Simulation summary

With Boltzmann equation in PET-MAD, on a structure that the potential relaxed and DFT didn't, we obtain for In4GeS4 (space group Pa-3) (temperature: 300) an off-diagonal fraction κ<sub>OD</sub>/κ<sub>L</sub> at 300 K (phonon Boltzmann transport, MLFF) of 4.97 %, a relative contribution of four-phonon processes to the scattering of heat-carrying modes at 300 K, from the Boltzmann transport equation with a machine-learned potential of 4.3 %, a cutoff MFP giving half of the total lattice thermal conductivity at 300 K by the BTE with a machine-learned force field of 236.4 nm, a lattice thermal conductivity along the a axis at 300 K from the Boltzmann transport equation with a machine learning interatomic potential of 3.90 W/m-K, a b-axis lattice thermal conductivity at 300 K (machine-learned interatomic potential, phonon BTE) of 3.90 W/m-K and a lattice thermal conductivity along [001] at 300 K obtained by solving the BTE with MLIP force constants of 3.90 W/m-K.

Calculations on copper cadmium gallium selenide (CuCd<sub>2</sub>GaSe<sub>4</sub>) (space group I-42m) (temperature: 300, grain: 20) with Boltzmann equation in PET-MAD, on a structure that the potential relaxed and DFT didn't yield an off-diagonal fraction κ<sub>OD</sub>/κ<sub>L</sub> at 300 K (phonon Boltzmann transport, MLFF) of 3.07 %, a relative contribution of four-phonon processes to the scattering of heat-carrying modes at 300 K, from the Boltzmann transport equation with a machine-learned potential of 16.5 %, a cutoff MFP giving half of the total lattice thermal conductivity at 300 K by the BTE with a machine-learned force field of 109.0 nm, a lattice thermal conductivity along the a axis at 300 K from the Boltzmann transport equation with a machine learning interatomic potential of 3.86 W/m-K, a b-axis lattice thermal conductivity at 300 K (machine-learned interatomic potential, phonon BTE) of 3.86 W/m-K and a lattice thermal conductivity along [001] at 300 K obtained by solving the BTE with MLIP force constants of 3.87 W/m-K.

In experiments on CdTe (F-43m), the thermal conductivity is 7.5 W/(m K) (300 K) and the thermal conductivity is 0.06 W/(cm K) (zincblende). Calculations on cadmium(II) telluride (space group F-43m) (temperature: 300) with Boltzmann equation in PET-MAD, on a structure that the potential relaxed and DFT didn't yield an off-diagonal fraction κ<sub>OD</sub>/κ<sub>L</sub> at 300 K (phonon Boltzmann transport, MLFF) of 2.00 %, a relative contribution of four-phonon processes to the scattering of heat-carrying modes at 300 K, from the Boltzmann transport equation with a machine-learned potential of 37.0 %, a cutoff MFP giving half of the total lattice thermal conductivity at 300 K by the BTE with a machine-learned force field of 174.1 nm, a lattice thermal conductivity along the a axis at 300 K from the Boltzmann transport equation with a machine learning interatomic potential of 5.61 W/m-K, a b-axis lattice thermal conductivity at 300 K (machine-learned interatomic potential, phonon BTE) of 5.61 W/m-K and a lattice thermal conductivity along [001] at 300 K obtained by solving the BTE with MLIP force constants of 5.61 W/m-K.

Calculations on InGeSe (space group R-3m) (temperature: 300, grain: 20) with Boltzmann equation in PET-MAD, on a structure that the potential relaxed and DFT didn't yield an off-diagonal fraction κ<sub>OD</sub>/κ<sub>L</sub> at 300 K (phonon Boltzmann transport, MLFF) of 0.37 %, a relative contribution of four-phonon processes to the scattering of heat-carrying modes at 300 K, from the Boltzmann transport equation with a machine-learned potential of 12.8 %, a cutoff MFP giving half of the total lattice thermal conductivity at 300 K by the BTE with a machine-learned force field of 84.2 nm, a lattice thermal conductivity along the a axis at 300 K from the Boltzmann transport equation with a machine learning interatomic potential of 16.30 W/m-K, a b-axis lattice thermal conductivity at 300 K (machine-learned interatomic potential, phonon BTE) of 16.30 W/m-K and a lattice thermal conductivity along [001] at 300 K obtained by solving the BTE with MLIP force constants of 1.55 W/m-K.

Experiment gives CaO (rock salt, Fm-3m) a thermal conductivity of 29 W/(m K) (293 K). Calculations on burnt lime (space group Fm-3m) (temperature: 300) with Boltzmann equation in PET-OMat, on a structure that the potential relaxed and DFT didn't yield an off-diagonal fraction κ<sub>OD</sub>/κ<sub>L</sub> at 300 K (phonon Boltzmann transport, MLFF) of 0.82 %, a relative contribution of four-phonon processes to the scattering of heat-carrying modes at 300 K, from the Boltzmann transport equation with a machine-learned potential of 11.3 %, a cutoff MFP giving half of the total lattice thermal conductivity at 300 K by the BTE with a machine-learned force field of 26.5 nm, a lattice thermal conductivity along the a axis at 300 K from the Boltzmann transport equation with a machine learning interatomic potential of 20.80 W/m-K, a b-axis lattice thermal conductivity at 300 K (machine-learned interatomic potential, phonon BTE) of 20.80 W/m-K and a lattice thermal conductivity along [001] at 300 K obtained by solving the BTE with MLIP force constants of 20.80 W/m-K.

Calculations on Be4Te3Se (space group P-4m2) (temperature: 300) with Boltzmann equation in PET-MAD, on a structure that the potential relaxed and DFT didn't yield an off-diagonal fraction κ<sub>OD</sub>/κ<sub>L</sub> at 300 K (phonon Boltzmann transport, MLFF) of 0.00 %, a relative contribution of four-phonon processes to the scattering of heat-carrying modes at 300 K, from the Boltzmann transport equation with a machine-learned potential of 8.0 %, a cutoff MFP giving half of the total lattice thermal conductivity at 300 K by the BTE with a machine-learned force field of 129.3 nm, a lattice thermal conductivity along the a axis at 300 K from the Boltzmann transport equation with a machine learning interatomic potential of 43.18 W/m-K, a b-axis lattice thermal conductivity at 300 K (machine-learned interatomic potential, phonon BTE) of 43.18 W/m-K and a lattice thermal conductivity along [001] at 300 K obtained by solving the BTE with MLIP force constants of 31.07 W/m-K.

Calculations on TaON (space group P21/c) (temperature: 300) with Boltzmann equation in PET-OMAD, on a structure that the potential relaxed and DFT didn't yield an off-diagonal fraction κ<sub>OD</sub>/κ<sub>L</sub> at 300 K (phonon Boltzmann transport, MLFF) of 1.34 %, a relative contribution of four-phonon processes to the scattering of heat-carrying modes at 300 K, from the Boltzmann transport equation with a machine-learned potential of 2.9 %, a cutoff MFP giving half of the total lattice thermal conductivity at 300 K by the BTE with a machine-learned force field of 62.0 nm, a lattice thermal conductivity along the a axis at 300 K from the Boltzmann transport equation with a machine learning interatomic potential of 21.71 W/m-K, a b-axis lattice thermal conductivity at 300 K (machine-learned interatomic potential, phonon BTE) of 23.89 W/m-K and a lattice thermal conductivity along [001] at 300 K obtained by solving the BTE with MLIP force constants of 24.13 W/m-K.

With Boltzmann equation in PET-MAD, on a structure that the potential relaxed and DFT didn't, we obtain for strontium dioxide (space group C2/c) (temperature: 300) an off-diagonal fraction κ<sub>OD</sub>/κ<sub>L</sub> at 300 K (phonon Boltzmann transport, MLFF) of 3.24 %, a relative contribution of four-phonon processes to the scattering of heat-carrying modes at 300 K, from the Boltzmann transport equation with a machine-learned potential of 15.8 %, a cutoff MFP giving half of the total lattice thermal conductivity at 300 K by the BTE with a machine-learned force field of 16.4 nm, a lattice thermal conductivity along the a axis at 300 K from the Boltzmann transport equation with a machine learning interatomic potential of 6.30 W/m-K, a b-axis lattice thermal conductivity at 300 K (machine-learned interatomic potential, phonon BTE) of 7.01 W/m-K and a lattice thermal conductivity along [001] at 300 K obtained by solving the BTE with MLIP force constants of 6.62 W/m-K.

Calculations on La4Ga6O15 (space group Ima2) (temperature: 300) with Boltzmann equation in PET-MAD, on a structure that the potential relaxed and DFT didn't yield an off-diagonal fraction κ<sub>OD</sub>/κ<sub>L</sub> at 300 K (phonon Boltzmann transport, MLFF) of 52.31 %, a relative contribution of four-phonon processes to the scattering of heat-carrying modes at 300 K, from the Boltzmann transport equation with a machine-learned potential of 17.7 %, a cutoff MFP giving half of the total lattice thermal conductivity at 300 K by the BTE with a machine-learned force field of 7.7 nm, a lattice thermal conductivity along the a axis at 300 K from the Boltzmann transport equation with a machine learning interatomic potential of 1.15 W/m-K, a b-axis lattice thermal conductivity at 300 K (machine-learned interatomic potential, phonon BTE) of 1.42 W/m-K and a lattice thermal conductivity along [001] at 300 K obtained by solving the BTE with MLIP force constants of 0.99 W/m-K.

Calculations on Sc2TiO5 (space group Cmc21) (temperature: 300) with Boltzmann equation in PET-MAD, on a structure that the potential relaxed and DFT didn't yield an off-diagonal fraction κ<sub>OD</sub>/κ<sub>L</sub> at 300 K (phonon Boltzmann transport, MLFF) of 10.34 %, a relative contribution of four-phonon processes to the scattering of heat-carrying modes at 300 K, from the Boltzmann transport equation with a machine-learned potential of 9.7 %, a cutoff MFP giving half of the total lattice thermal conductivity at 300 K by the BTE with a machine-learned force field of 24.3 nm, a lattice thermal conductivity along the a axis at 300 K from the Boltzmann transport equation with a machine learning interatomic potential of 7.95 W/m-K, a b-axis lattice thermal conductivity at 300 K (machine-learned interatomic potential, phonon BTE) of 6.07 W/m-K and a lattice thermal conductivity along [001] at 300 K obtained by solving the BTE with MLIP force constants of 6.07 W/m-K.

With Boltzmann equation in PET-OMat, on a structure that the potential relaxed and DFT didn't, we obtain for calcium manganese oxide (Ca<sub>2</sub>Mn<sub>3</sub>O<sub>8</sub>) (space group C2/m) (temperature: 300) an off-diagonal fraction κ<sub>OD</sub>/κ<sub>L</sub> at 300 K (phonon Boltzmann transport, MLFF) of 2.42 %, a relative contribution of four-phonon processes to the scattering of heat-carrying modes at 300 K, from the Boltzmann transport equation with a machine-learned potential of 3.2 %, a cutoff MFP giving half of the total lattice thermal conductivity at 300 K by the BTE with a machine-learned force field of 46.5 nm, a lattice thermal conductivity along the a axis at 300 K from the Boltzmann transport equation with a machine learning interatomic potential of 9.35 W/m-K, a b-axis lattice thermal conductivity at 300 K (machine-learned interatomic potential, phonon BTE) of 14.96 W/m-K and a lattice thermal conductivity along [001] at 300 K obtained by solving the BTE with MLIP force constants of 16.01 W/m-K.

In the lab, NaF (Fm-3m) shows a thermal conductivity of 10.5 W/(m K) (polycrystal, 273 K, pressed at 8000 atm) and a thermal conductivity of 10.5 W/(m K) (polycrystal, 273 K, pressed compact). Calculations on sodium fluoride (space group Fm-3m) (temperature: 300) with Boltzmann equation in PET-MAD, on a structure that the potential relaxed and DFT didn't yield an off-diagonal fraction κ<sub>OD</sub>/κ<sub>L</sub> at 300 K (phonon Boltzmann transport, MLFF) of 1.00 %, a relative contribution of four-phonon processes to the scattering of heat-carrying modes at 300 K, from the Boltzmann transport equation with a machine-learned potential of 32.0 %, a cutoff MFP giving half of the total lattice thermal conductivity at 300 K by the BTE with a machine-learned force field of 15.0 nm, a lattice thermal conductivity along the a axis at 300 K from the Boltzmann transport equation with a machine learning interatomic potential of 19.73 W/m-K, a b-axis lattice thermal conductivity at 300 K (machine-learned interatomic potential, phonon BTE) of 19.73 W/m-K and a lattice thermal conductivity along [001] at 300 K obtained by solving the BTE with MLIP force constants of 19.73 W/m-K.

With Boltzmann equation in PET-MAD, on a structure that the potential relaxed and DFT didn't, we obtain for calcium cadmium oxide (CaCd<sub>3</sub>O<sub>4</sub>) (space group Imm2) (temperature: 300) an off-diagonal fraction κ<sub>OD</sub>/κ<sub>L</sub> at 300 K (phonon Boltzmann transport, MLFF) of 1.90 %, a relative contribution of four-phonon processes to the scattering of heat-carrying modes at 300 K, from the Boltzmann transport equation with a machine-learned potential of 10.6 %, a cutoff MFP giving half of the total lattice thermal conductivity at 300 K by the BTE with a machine-learned force field of 90.7 nm, a lattice thermal conductivity along the a axis at 300 K from the Boltzmann transport equation with a machine learning interatomic potential of 10.68 W/m-K, a b-axis lattice thermal conductivity at 300 K (machine-learned interatomic potential, phonon BTE) of 18.77 W/m-K and a lattice thermal conductivity along [001] at 300 K obtained by solving the BTE with MLIP force constants of 7.69 W/m-K.

As measured, ZnGa2O4 (Fd-3m) has a thermal conductivity of 22.1 W/(m K) (single crystal, 295 K, laser flash diffusivity) and a thermal conductivity of 22.1 W/(m K) (spinel, single crystal, 298 K). Calculations on zinc gallium oxide (space group Fd-3m) (temperature: 300) with Boltzmann equation in PET-OMat, on a structure that the potential relaxed and DFT didn't yield an off-diagonal fraction κ<sub>OD</sub>/κ<sub>L</sub> at 300 K (phonon Boltzmann transport, MLFF) of 4.00 %, a relative contribution of four-phonon processes to the scattering of heat-carrying modes at 300 K, from the Boltzmann transport equation with a machine-learned potential of 3.0 %, a cutoff MFP giving half of the total lattice thermal conductivity at 300 K by the BTE with a machine-learned force field of 113.6 nm, a lattice thermal conductivity along the a axis at 300 K from the Boltzmann transport equation with a machine learning interatomic potential of 18.64 W/m-K, a b-axis lattice thermal conductivity at 300 K (machine-learned interatomic potential, phonon BTE) of 18.64 W/m-K and a lattice thermal conductivity along [001] at 300 K obtained by solving the BTE with MLIP force constants of 18.64 W/m-K.

With Boltzmann equation in PET-OMAD, on a structure that the potential relaxed and DFT didn't, we obtain for HfNF (space group P2<sub>1</sub>/c) (temperature: 300) an off-diagonal fraction κ<sub>OD</sub>/κ<sub>L</sub> at 300 K (phonon Boltzmann transport, MLFF) of 6.42 %, a relative contribution of four-phonon processes to the scattering of heat-carrying modes at 300 K, from the Boltzmann transport equation with a machine-learned potential of 7.6 %, a cutoff MFP giving half of the total lattice thermal conductivity at 300 K by the BTE with a machine-learned force field of 8.3 nm, a lattice thermal conductivity along the a axis at 300 K from the Boltzmann transport equation with a machine learning interatomic potential of 3.65 W/m-K, a b-axis lattice thermal conductivity at 300 K (machine-learned interatomic potential, phonon BTE) of 6.57 W/m-K and a lattice thermal conductivity along [001] at 300 K obtained by solving the BTE with MLIP force constants of 8.01 W/m-K.

Calculations on BeGeSbP (space group Cc) (temperature: 300, grain: 20) with Boltzmann equation in PET-MAD, on a structure that the potential relaxed and DFT didn't yield an off-diagonal fraction κ<sub>OD</sub>/κ<sub>L</sub> at 300 K (phonon Boltzmann transport, MLFF) of 0.14 %, a relative contribution of four-phonon processes to the scattering of heat-carrying modes at 300 K, from the Boltzmann transport equation with a machine-learned potential of 8.1 %, a cutoff MFP giving half of the total lattice thermal conductivity at 300 K by the BTE with a machine-learned force field of 478.5 nm, a lattice thermal conductivity along the a axis at 300 K from the Boltzmann transport equation with a machine learning interatomic potential of 29.83 W/m-K, a b-axis lattice thermal conductivity at 300 K (machine-learned interatomic potential, phonon BTE) of 28.99 W/m-K and a lattice thermal conductivity along [001] at 300 K obtained by solving the BTE with MLIP force constants of 32.16 W/m-K.

With Boltzmann equation in PET-MAD, on a structure that the potential relaxed and DFT didn't, we obtain for lutetium magnesium telluride (Lu<sub>2</sub>MgTe<sub>4</sub>) (space group Fd-3m) (temperature: 300) an off-diagonal fraction κ<sub>OD</sub>/κ<sub>L</sub> at 300 K (phonon Boltzmann transport, MLFF) of 3.42 %, a relative contribution of four-phonon processes to the scattering of heat-carrying modes at 300 K, from the Boltzmann transport equation with a machine-learned potential of 9.1 %, a cutoff MFP giving half of the total lattice thermal conductivity at 300 K by the BTE with a machine-learned force field of 114.7 nm, a lattice thermal conductivity along the a axis at 300 K from the Boltzmann transport equation with a machine learning interatomic potential of 3.66 W/m-K, a b-axis lattice thermal conductivity at 300 K (machine-learned interatomic potential, phonon BTE) of 3.66 W/m-K and a lattice thermal conductivity along [001] at 300 K obtained by solving the BTE with MLIP force constants of 3.66 W/m-K.

With Boltzmann equation in PET-MAD, on a structure that the potential relaxed and DFT didn't, we obtain for CsCu2NbSe4 (space group Ama2) (temperature: 300) an off-diagonal fraction κ<sub>OD</sub>/κ<sub>L</sub> at 300 K (phonon Boltzmann transport, MLFF) of 13.97 %, a relative contribution of four-phonon processes to the scattering of heat-carrying modes at 300 K, from the Boltzmann transport equation with a machine-learned potential of 17.1 %, a cutoff MFP giving half of the total lattice thermal conductivity at 300 K by the BTE with a machine-learned force field of 9.2 nm, a lattice thermal conductivity along the a axis at 300 K from the Boltzmann transport equation with a machine learning interatomic potential of 0.47 W/m-K, a b-axis lattice thermal conductivity at 300 K (machine-learned interatomic potential, phonon BTE) of 0.22 W/m-K and a lattice thermal conductivity along [001] at 300 K obtained by solving the BTE with MLIP force constants of 0.96 W/m-K.

Calculations on Sr<sub>2</sub>Na<sub>2</sub>Si<sub>5</sub>O<sub>13</sub> (space group P-1) (temperature: 300) with Boltzmann equation in PET-MAD, on a structure that the potential relaxed and DFT didn't yield an off-diagonal fraction κ<sub>OD</sub>/κ<sub>L</sub> at 300 K (phonon Boltzmann transport, MLFF) of 47.00 %, a relative contribution of four-phonon processes to the scattering of heat-carrying modes at 300 K, from the Boltzmann transport equation with a machine-learned potential of 17.0 %, a cutoff MFP giving half of the total lattice thermal conductivity at 300 K by the BTE with a machine-learned force field of 2.6 nm, a lattice thermal conductivity along the a axis at 300 K from the Boltzmann transport equation with a machine learning interatomic potential of 1.99 W/m-K, a b-axis lattice thermal conductivity at 300 K (machine-learned interatomic potential, phonon BTE) of 0.93 W/m-K and a lattice thermal conductivity along [001] at 300 K obtained by solving the BTE with MLIP force constants of 1.29 W/m-K.

Experiment gives Nd2Si2O7 (P41) a thermal conductivity of 1.2 W/(m K) (polycrystal, 295 K, steady-state thermoreflectance). With Boltzmann equation in PET-OMat, on a structure that the potential relaxed and DFT didn't, we obtain for Nd2Si2O7 (space group C2/m) (temperature: 300) an off-diagonal fraction κ<sub>OD</sub>/κ<sub>L</sub> at 300 K (phonon Boltzmann transport, MLFF) of 5.23 %, a relative contribution of four-phonon processes to the scattering of heat-carrying modes at 300 K, from the Boltzmann transport equation with a machine-learned potential of 15.3 %, a cutoff MFP giving half of the total lattice thermal conductivity at 300 K by the BTE with a machine-learned force field of 16.2 nm, a lattice thermal conductivity along the a axis at 300 K from the Boltzmann transport equation with a machine learning interatomic potential of 6.92 W/m-K, a b-axis lattice thermal conductivity at 300 K (machine-learned interatomic potential, phonon BTE) of 3.45 W/m-K and a lattice thermal conductivity along [001] at 300 K obtained by solving the BTE with MLIP force constants of 4.23 W/m-K.

Calculations on ordered Mg<sub>0.75</sub>Zn<sub>0.25</sub>Te (space group P-43m) (temperature: 300, grain: 20) with Boltzmann equation in PET-MAD, on a structure that the potential relaxed and DFT didn't yield an off-diagonal fraction κ<sub>OD</sub>/κ<sub>L</sub> at 300 K (phonon Boltzmann transport, MLFF) of 1.13 %, a relative contribution of four-phonon processes to the scattering of heat-carrying modes at 300 K, from the Boltzmann transport equation with a machine-learned potential of 19.4 %, a cutoff MFP giving half of the total lattice thermal conductivity at 300 K by the BTE with a machine-learned force field of 202.3 nm, a lattice thermal conductivity along the a axis at 300 K from the Boltzmann transport equation with a machine learning interatomic potential of 12.60 W/m-K, a b-axis lattice thermal conductivity at 300 K (machine-learned interatomic potential, phonon BTE) of 12.60 W/m-K and a lattice thermal conductivity along [001] at 300 K obtained by solving the BTE with MLIP force constants of 12.60 W/m-K.

Calculations on Cu2HgSiTe3Se (space group Cm) (temperature: 300) with Boltzmann equation in PET-MAD, on a structure that the potential relaxed and DFT didn't yield an off-diagonal fraction κ<sub>OD</sub>/κ<sub>L</sub> at 300 K (phonon Boltzmann transport, MLFF) of 4.27 %, a relative contribution of four-phonon processes to the scattering of heat-carrying modes at 300 K, from the Boltzmann transport equation with a machine-learned potential of 16.5 %, a cutoff MFP giving half of the total lattice thermal conductivity at 300 K by the BTE with a machine-learned force field of 61.7 nm, a lattice thermal conductivity along the a axis at 300 K from the Boltzmann transport equation with a machine learning interatomic potential of 1.93 W/m-K, a b-axis lattice thermal conductivity at 300 K (machine-learned interatomic potential, phonon BTE) of 1.96 W/m-K and a lattice thermal conductivity along [001] at 300 K obtained by solving the BTE with MLIP force constants of 1.74 W/m-K.

Calculations on MgGeTeO<sub>6</sub> (space group P312) (temperature: 300) with Boltzmann equation in PET-MAD, on a structure that the potential relaxed and DFT didn't yield an off-diagonal fraction κ<sub>OD</sub>/κ<sub>L</sub> at 300 K (phonon Boltzmann transport, MLFF) of 2.10 %, a relative contribution of four-phonon processes to the scattering of heat-carrying modes at 300 K, from the Boltzmann transport equation with a machine-learned potential of 3.5 %, a cutoff MFP giving half of the total lattice thermal conductivity at 300 K by the BTE with a machine-learned force field of 48.0 nm, a lattice thermal conductivity along the a axis at 300 K from the Boltzmann transport equation with a machine learning interatomic potential of 15.23 W/m-K, a b-axis lattice thermal conductivity at 300 K (machine-learned interatomic potential, phonon BTE) of 15.23 W/m-K and a lattice thermal conductivity along [001] at 300 K obtained by solving the BTE with MLIP force constants of 6.70 W/m-K.

With Boltzmann equation in PET-MAD, on a structure that the potential relaxed and DFT didn't, we obtain for CaMg2Al2N4 (space group P1) (temperature: 300, grain: 20) an off-diagonal fraction κ<sub>OD</sub>/κ<sub>L</sub> at 300 K (phonon Boltzmann transport, MLFF) of 11.08 %, a relative contribution of four-phonon processes to the scattering of heat-carrying modes at 300 K, from the Boltzmann transport equation with a machine-learned potential of 12.3 %, a cutoff MFP giving half of the total lattice thermal conductivity at 300 K by the BTE with a machine-learned force field of 21.0 nm, a lattice thermal conductivity along the a axis at 300 K from the Boltzmann transport equation with a machine learning interatomic potential of 4.54 W/m-K, a b-axis lattice thermal conductivity at 300 K (machine-learned interatomic potential, phonon BTE) of 5.71 W/m-K and a lattice thermal conductivity along [001] at 300 K obtained by solving the BTE with MLIP force constants of 5.13 W/m-K.